Computed values

Calculations on CaTaSbO6 (P-31c) with HSE yield a high-frequency dielectric constant of 3.55, a real part of the refractive index of 1.88, a birefringence magnitude of 0.260, an optical reflectivity at photon energies below E_g of 0.094 and an electronic polarizability of 13.2 Å³ per formula unit.
With HSE, we obtain for MnInWO6 (P42nm) a high-frequency dielectric constant of 5.27, a real part of the refractive index of 2.30, a birefringence magnitude of 0.207, an optical reflectivity at photon energies below E_g of 0.155 and an electronic polarizability of 14.6 Å³ per formula unit.
Calculations on KMnBi (P4/nmm) with HSE yield a high-frequency dielectric constant of 8.27, a real part of the refractive index of 2.88, a birefringence magnitude of 0.516, an optical reflectivity at photon energies below E_g of 0.234 and an electronic polarizability of 15.5 Å³ per formula unit.
Calculations on Ba3CaBi2O9 (P-3m1) with HSE yield a high-frequency dielectric constant of 4.51, a real part of the refractive index of 2.12, a birefringence magnitude of 0.020, an optical reflectivity at photon energies below E_g of 0.129 and an electronic polarizability of 30.6 Å³ per formula unit.
With r²SCAN, we obtain for M-fergusonite DyTaO4 a high-frequency dielectric constant of 4.31, an ε_ion of 14.3, a real part of the refractive index of 2.08, a birefringence magnitude of 0.117, an optical reflectivity at photon energies below E_g of 0.123 and an electronic polarizability of 9.18 Å³ per formula unit. In the lab, DyTaO4 (M'-type fergusonite, P2/a, P2/c) shows an electronic permittivity of 4.66 (ceramic, 300 K, infrared reflectivity fit).
Calculations on Cr2MoO6 (P42/mnm) with HSE yield a high-frequency dielectric constant of 6.50, a real part of the refractive index of 2.55, a birefringence magnitude of 0.156, an optical reflectivity at photon energies below E_g of 0.191 and an electronic polarizability of 14.4 Å³ per formula unit.
Calculations on SrSnS2 (P21/c) with HSE yield a high-frequency dielectric constant of 7.27, a real part of the refractive index of 2.70, a birefringence magnitude of 0.094, an optical reflectivity at photon energies below E_g of 0.211 and an electronic polarizability of 16.8 Å³ per formula unit.
Calculations on Ba2Mg2CuP3 (P63/mmc) with HSE yield a high-frequency dielectric constant of 8.06, a real part of the refractive index of 2.84, a birefringence magnitude of 0.137, an optical reflectivity at photon energies below E_g of 0.229 and an electronic polarizability of 32.7 Å³ per formula unit.
With r2SCAN and r2SCAN+rVV10, we obtain for In2S3 (I41md) a high-frequency dielectric constant of 4.44, an ε_ion of 2.97, a real part of the refractive index of 2.11, a birefringence magnitude of 0.033, an optical reflectivity at photon energies below E_g of 0.127 and an electronic polarizability of 19.0 Å³ per formula unit. When In2S3 (β, I41/amd) is measured, the electronic permittivity is 6.5 (300 K, n-type). When In2S3 (γ, P-3m1) is measured, the refractive index is 3.06 (300 K, As-doped).
With r²SCAN, we obtain for BiZrTaO6 (P-31c) a high-frequency dielectric constant of 5.27, an ε_ion of 105, a real part of the refractive index of 2.30, a birefringence magnitude of 0.105, an optical reflectivity at photon energies below E_g of 0.154 and an electronic polarizability of 17.4 Å³ per formula unit.
Calculations on Tl2Zr3OF12 (R-3m) with r²SCAN yield a high-frequency dielectric constant of 2.96, an ε_ion of 12.6, a real part of the refractive index of 1.72, a birefringence magnitude of 0.003, an optical reflectivity at photon energies below E_g of 0.070 and an electronic polarizability of 24.3 Å³ per formula unit.
Calculations on BaSr11Al4O16F4 (P422) with r²SCAN yield a high-frequency dielectric constant of 3.22, an ε_ion of 13.3, a real part of the refractive index of 1.79, a birefringence magnitude of 0.012, an optical reflectivity at photon energies below E_g of 0.081 and an electronic polarizability of 52.3 Å³ per formula unit.
Calculations on GaAlCl4 (Pnna) with HSE yield a high-frequency dielectric constant of 3.15, a real part of the refractive index of 1.78, a birefringence magnitude of 0.059, an optical reflectivity at photon energies below E_g of 0.078 and an electronic polarizability of 15.7 Å³ per formula unit.
With HSE, we obtain for Sr3Mn2TiO9 (P-3m1) a high-frequency dielectric constant of 6.13, a real part of the refractive index of 2.48, a birefringence magnitude of 0.001, an optical reflectivity at photon energies below E_g of 0.180 and an electronic polarizability of 25.5 Å³ per formula unit.
Calculations on CdBeTe2 (Pna21) with r2SCAN and r2SCAN+rVV10 yield a high-frequency dielectric constant of 7.27, an ε_ion of 2.42, a real part of the refractive index of 2.70, a birefringence magnitude of 0.065, an optical reflectivity at photon energies below E_g of 0.211 and an electronic polarizability of 17.9 Å³ per formula unit.
Calculations on CuMoO4 (Cmcm) with r2SCAN and HSE06 yield a high-frequency dielectric constant of 3.92, an ε_ion of 3.21, a real part of the refractive index of 1.98, a birefringence magnitude of 0.145, an optical reflectivity at photon energies below E_g of 0.108 and an electronic polarizability of 9.01 Å³ per formula unit.